DFT results

crystal	space group	functional	volume [Å^3/atom]	measured
B2 RuZr	-	rSCAN	17.2	volume 17.16 Å³/atom (diffraction)
InSb	Pmmn	DFT-PBE	28.9	InSb (F-43m): volume 33.85 Å³/atom (diffraction)